Computed values

crystal	space group	system	functional	volume per atom [Å3/atom]	measured
Ir3In	I4/mmm	-	r2SCAN meta-GGA	15	-
Cu2SiS3	Cmc2_1, No. 36	under biaxial strain of -3% in the (001) plane	PBE0-1/3	17	-
NbW2MoC4	Cmm2, No. 35	-	HSE12s+SOC	10	-
barium antimonate	C2/m, No. 12	-	r²SCAN+D3(BJ)	16	BaSb2O6 (P-31m): volume = 15.59 Å³/atom (294 K, diffraction)
SrAuAs	P63/mmc	-	PET-OMAD-S (machine-learned potential)	24	-
Hf4Ga3Si5	Cm, No. 8	-	PET-OMat-S (machine-learned potential)	17	-
Nb3Rh	Pm-3n, No. 223	-	r²SCAN-L	17	volume = 16.73 Å³/atom (diffraction)
TiGeO4	I-4m2	-3% biaxial strain in the (001) plane	rigid-ion Morse (force field)	11	-
WPtRh	I4mm, No. 107	-	vdW-DF3-opt1	15	-
KNa2Au3SbP	R3m, No. 160	under biaxial strain of -0.8% in the (0001) plane	DFT (PBEsol)	24	-
LaCuSnS3	P2_1/m, No. 11	under biaxial strain of +2% in the (001) plane	vdW-DF-cx	23	-
ordered Ta1.5Nb0.5VN3	P-6, No. 174	-	r²SCAN+SOC	11	-
CrB-type NbB	Cmcm	-0.8% biaxial strain in the (001) plane	DFT (PBEsol)	11	unstrained NbB (Cmcm): volume = 11.39 Å³/atom (diffraction)
zinc germanium nitride	R3m, No. 160	-	r2SCAN meta-GGA	12	ZnGeN2 (Pna21): volume = 11.40 Å³/atom (diffraction)
Al3Ga5Si4O20	P1	-	r2SCAN meta-GGA	11	-
In4BP4Sb	R3m, No. 160	at 3 GPa	optPBE-vdW	24	-
ordered Ga0.5Al0.5P0.25As0.75	Pmm2, No. 25	-	r²SCAN+D3(BJ)-ATM	22	-
CaZn3Ge	P4mm, No. 99	-	r2SCAN meta-GGA	19	-
delafossite silver indium oxide	R-3m, No. 166	-1% [11-20] uniaxial strain	WC	15	unstrained AgInO2 (R-3m): volume = 14.63 Å³/atom (diffraction)
2H-silicon	-	under biaxial strain of -3% in the (10-10) plane	r2SCAN meta-GGA	19	unstrained Si (Fd-3m): volume = 20.02 Å³/atom (298 K, diffraction)
TlNaS	P4/nmm, No. 129	-	HSE06 hybrid DFT	26	-
silicon phosphide	R-3m, No. 166	-	rev-vdW-DF2	20	SiP (Cmc21): volume = 20.64 Å³/atom (293 K, diffraction)
Pt2PdZn4	I4/mmm, No. 139	-	optB86b-vdW	16	-
ordered Hg0.25Mg0.75Se0.25Te0.75	Amm2, No. 38	-	DFT (PBEsol)	32	-